{"formula": "BeCdHg4Zn2Te8", "sg": "Cm", "case": "at 2 GPa", "xc": "r2SCAN meta-GGA", "a [angstrom]": 30.18, "cell parameter along the b axis [angstrom]": 4.393, "length of lattice vector c [angstrom]": 7.642, "ρ_calc [g/cm³]": 7.030, "average nearest-neighbor distance ⟨d_NN⟩ [angstrom]": 2.662, "shortest bond length from Te to its first coordination sphere [angstrom]": 2.442}
{"formula": "orthorhombic BeSiP2", "sg": "Amm2", "xc": "HSE06 hybrid DFT", "cell volume per atom [A^3/atom]": 16.6}
{"formula": "cubic SiC2N4", "sg": "Pn-3m", "case": "(111) plane strained biaxially by +2.4%", "xc": "SevenNet-0 (machine-learned potential)", "cell volume per atom [A^3/atom]": 20.4}
{"formula": "trigonal W2SSe2Te", "sg": "P3m1", "case": "(0001) plane strained biaxially by +0.8%", "xc": "evGW0@r2SCAN", "computed VBM–CBM gap [eV]": 1.03}
{"formula": "Mn2B", "sg": "Fddd", "experiment": "Mn2B (phase not stated): band gap = 0 eV (a metal, no gap)", "xc": "r2SCAN meta-GGA", "computed VBM–CBM gap [eV]": 0.00}
{"formula": "ZrTiSn2Se2", "sg": "P4mm", "xc": "PBEsol+DMFT", "largest persistent d-electron local moment in the paramagnet [μB]": 0.300, "largest unscreened (instantaneous) d-shell local moment [μB]": 1.628, "quasiparticle mass enhancement 1/Z": 1.219}
{"formula": "ThCr2Si2-type BaRh2As2", "sg": "I4/mmm", "case": "+2% uniaxial strain along [001], other dimensions held", "xc": "DFT-LDA", "mean density of states in a window of roughly ±0.2 eV centred on E_F [states/eV per atom]": 0.713}
{"formula": "trigonal MoSeTe", "sg": "P-3m1", "xc": "rev-vdW-DF2", "formation energy per atom [eV atom⁻¹]": -0.42}
{"formula": "tetragonal TiNbCd8", "sg": "P4/m", "case": "same cell size and shape as TiNbAu8", "xc": "DFT (PBEsol)", "average nearest-neighbor distance ⟨d_NN⟩ [angstrom]": 2.837, "average distance from the Cd site to its 12 nearest neighbors [angstrom]": 2.871}
{"formula": "Sr3Zn2Sn2", "sg": "Immm", "case": "-1.5% biaxial strain in the (001) plane", "xc": "SevenNet-0 (machine-learned potential)", "E(ε) − E(0) [meV per atom]": 2.147, "average in-plane stress (σ_xx + σ_yy)/2 (tensile > 0) [GPa]": -0.708}
{"formula": "tetragonal Au2AsPS8", "sg": "P-4", "xc": "DFT (PBEsol)", "hole effective mass (harmonic mean over directions) [m_0]": 1.181}
{"formula": "tetragonal Ba2Mg2Sb2O", "sg": "I4/mmm", "xc": "revTPSS", "remark": "doubtful: the gap is so narrow that the bands may be crossed or inverted", "computed direct band gap [eV]": 0.180}
{"formula": "orthorhombic Mn3Fe3PdNi", "sg": "Cmcm", "xc": "SevenNet-0 (machine-learned potential)", "cell volume per atom [A^3/atom]": 12.7}
{"formula": "tetragonal Cu9Zn2Ge", "sg": "P4/mmm", "xc": "DFT (PBEsol)", "cell volume per atom [A^3/atom]": 11.9}
{"formula": "cubic ZnY", "sg": "Pm-3m", "case": "same cell size and shape as MgY", "xc": "DFT (PBEsol)", "remark": "without LO-TO splitting", "highest optical phonon frequency at Γ [1/cm]": 96}
{"formula": "monoclinic AgGaSO", "sg": "Pc", "case": "P1 configuration, 50% heteroatomic pairs", "xc": "DFT-LDA", "hole effective mass (harmonic mean over directions) [m_0]": 1.114, "configurational energy (I212121 ordering taken as zero) [meV per atom]": 13.07}
{"formula": "monoclinic Pb6S5Se", "sg": "C2/m", "case": "-1.6% [100] uniaxial strain", "xc": "SevenNet-l3i5 (machine-learned potential)", "cell volume per atom [A^3/atom]": 27.5}
{"formula": "monoclinic Cs3KAg2P2", "sg": "Pm", "xc": "DFT (PBEsol)", "bulk modulus B [GPa]": 21}
{"formula": "rhombohedral PbLa2ZrO6", "sg": "R32", "xc": "MGGAC", "hole effective mass (harmonic mean over directions) [m_0]": 2.206}
{"formula": "ZrPt2Se3Te3", "sg": "P3m1", "xc": "rVV10", "remark": "without LO-TO splitting", "highest optical phonon frequency at Γ [1/cm]": 220}
{"formula": "A15 V3Au", "sg": "Pm-3n", "case": "-1% [001] uniaxial strain", "experiment": "unstrained V3Au (Pm-3m): volume = 15.57 Å³/atom (diffraction)", "xc": "CHGNet 0.3.0 (machine-learned potential)", "cell volume per atom [A^3/atom]": 14.5}
{"formula": "tetragonal CrFe5Tl2", "sg": "I4/mmm", "xc": "DFT-LDA", "mean density of states in a window of roughly ±0.2 eV centred on E_F [states/eV per atom]": 1.018, "DOS spin polarization near E_F [%]": -2.82, "highest spin moment of any atom [μB]": 2.258}
{"formula": "rhombohedral Pb3CdTe4", "sg": "R-3m", "xc": "PET-OMAD-S (machine-learned potential)", "elastic tensor component C44 [GPa]": 25.36, "isotropic Poisson ratio (VRH)": 0.330, "polycrystalline longitudinal sound velocity [km s⁻¹]": 2.809, "aggregate shear-wave velocity V_S [km s⁻¹]": 1.414, "Debye temperature from elastic constants [K]": 149.2}
{"formula": "rhombohedral Mn2Ni3", "sg": "R-3m", "case": "(10-10) plane strained biaxially by -1.2%", "xc": "DFT (PBEsol)", "cell volume per atom [A^3/atom]": 10.2}
{"formula": "orthorhombic Cs4AuH3", "sg": "Fmmm", "case": "Fmm2-ordered", "xc": "r2SCAN meta-GGA", "remark": "doubtful", "hole effective mass (harmonic mean over directions) [m_0]": 0.903}
{"formula": "orthorhombic ZrGe2SiO8", "sg": "Cmmm", "xc": "LAK", "remark": "doubtful: it includes the strain energy of another functional's geometry", "formation energy per atom [eV atom⁻¹]": -2.50}
{"formula": "trigonal PtAgCuAl5", "sg": "P3m1", "xc": "DFT-LDA", "mean density of states in a window of roughly ±0.2 eV centred on E_F [states/eV per atom]": 0.270}
{"formula": "C40 chromium disilicide", "sg": "P6222", "experiment": "a = 4.42 Å (γ hP9), density = 5 g/cm³ (300 K)", "xc": "r2SCAN meta-GGA", "a [angstrom]": 4.366, "length of lattice vector c [angstrom]": 6.316, "ρ_calc [g/cm³]": 5.167, "average nearest-neighbor distance ⟨d_NN⟩ [angstrom]": 2.453}
{"formula": "fluorite titanium dioxide", "experiment": "TiO2 (anatase, I41/amd): refractive index = 2.45", "xc": "HSE06+BSE", "n(589 nm) with excitonic effects": 3.085}
{"formula": "CdZnO2", "sg": "P3m1", "xc": "PBEsol+D3", "cell volume per atom [A^3/atom]": 13.8}
{"formula": "tetragonal Tl2NaSbO4", "sg": "I-4", "xc": "B1WC", "cell volume per atom [A^3/atom]": 19.5}
{"formula": "tetragonal Sc5HfCu4", "sg": "P4/mmm", "xc": "DFT (PBEsol)", "bulk modulus B [GPa]": 93}